Simulation summary

PBE gives Al3As2P [P3m1] a volume of 23 Å³ per atom. PBEsol gives Sn4S2TeSe [Pm] (at 3 GPa) a volume of 25 Å³ per atom. PBE gives Al4Sn [I4/mmm] a volume of 19 Å³ per atom. PBE predicts that Cd2HgTe3 [I-4m2] has a volume of 36 Å³ per atom. LDA predicts that Pb3HfNb2O9 [Cmmm] (+1% biaxial strain in the (001) plane) has a volume of 13 Å³ per atom. rVV10 predicts that PdTe2 [Pa-3] has a volume of 26 Å³ per atom. Measurements on PdTe2 (P-3m1) find a volume of 23.90 Å³/atom (113 K, diffraction). MACE-MPA-0 (machine-learned potential) predicts that Sr2HfSnO6 [C2/m] has a volume of 14 Å³ per atom. PBE gives Al4PAsSb2 [R3m] a volume of 26 Å³ per atom. r2SCAN gives Ta5W3 [P2/m] a volume of 17 Å³ per atom. PBE gives CuAu-ordered AlGaN2 [P-4m2] a volume of 11 Å³ per atom. PBEsol gives Ag2S [Cmcm] a volume of 19 Å³ per atom. As measured, Ag2S (P21/c) has a volume of 18.93 Å³/atom (diffraction). PBE gives Ge2SiSn [C2/m] (-1% biaxial strain in the (001) plane) a volume of 25 Å³ per atom. PBEsol predicts that Al4GaInN6 [P3m1] (at 2.5 GPa) has a volume of 11 Å³ per atom. PBE+D3(BJ) gives Mo4SSe6Te [Pm] (+4.5% uniaxial strain along [010]) a volume of 21 Å³ per atom. rev-vdW-DF2 predicts that Cd4SSeTe2 [Pm] has a volume of 26 Å³ per atom. EAM (force field) gives FeNi2Pt [Pmma] (-1.5% biaxial strain in the (100) plane) a volume of 11 Å³ per atom.